Task: estimate the first-order quasi-harmonic phonons in HSE06 (with r2SCAN's k-mesh correction) result for HfTe₄ (P4/mcc, no. 124).
Answer: volume at 300 K with vibrations by HSE06 32.12 Å³ per atom and share of the positive part of the expansion at 300 K that modes with a negative Grüneisen parameter cancel, by HSE06 0.00 %

Q: What does hybrid DFT (HSE06) give for BaCu2O2 (I41/amd)?
A: The lattice thermal conductivity in its best direction at 300 K by the Boltzmann equation in HSE06 is 2.85 W/(m K).

Task: estimate the r2SCAN+rVV10 result for VSbO₄ (vanadium antimonate) (Pbcn, no. 60).
Answer: formation energy -2.05 eV/atom

Task: estimate the PBE0 result for Na3Sr2TaO6 (Fddd).
Answer: calculated band gap 6.07 eV

Q: What does r2SCAN+rVV10 with the gap of HSE06, with independent particles give for SnZnCs₂Te₄ (I4̄2m, no. 121)?
A: The film's extinction coefficient k at 365 nm is 0.55 and the film's refractive index n at 365 nm is 2.67.

Task: estimate the r2SCAN+U result for orthorhombic LaTiO3 (Pnma).
Answer: volume 12.6 Å³/atom
In the lab, LaTiO3 (Pnma) shows a volume of 12.52 Å³/atom (diffraction).

Q: What does DFT (r2SCAN) give for Pd₇Fe₅ (P4/mmm, no. 123)?
A: The largest atomic moment is 3.53 μB, the magnetisation is 1.28 T, the size of the spin polarisation at Fermi level is 56 % and the lead of parallel spins over the best other order is 34 meV per magnetic atom.

Q: What does derived from Eliashberg theory (on r2SCAN's linear response, with PBEsol's spin-orbit correction) give for Ca5Al5Sn (P-6m2)?
A: The depairing current density without defects is 0.00 MA/cm².

Task: estimate the DFT (r2SCAN) result for GaNaTe₂ (I4̄2d, no. 122).
Answer: volume 33.8 Å³/atom

Q: What does r2SCAN, for the best-conducting or the mean polarisation give for CuNbGe (Pnma, no. 62) (remark: above a zero of ε1 at 0.16 eV that is too damped to count)?
A: The energy of the lowest plasmon for the best-conducting or the mean polarisation is 19.55 eV.

Task: estimate the DFT (r2SCAN) result for AuGeTe (Pmn2₁, no. 31).
Answer: width of the clear window above the lowest plasmon 0.00 eV, width of the hyperbolic range of photon energy 0.56 eV, chroma C* 3, lightness L* 78, redness a* -3 and yellowness b* 0.0

Q: What does DFT (r2SCAN) give for Heusler PbMnRh₂?
A: The volume is 16.1 Å³/atom.
As measured, PbMnRh2 (Fm-3m) has a volume of 15.87 Å³/atom (diffraction).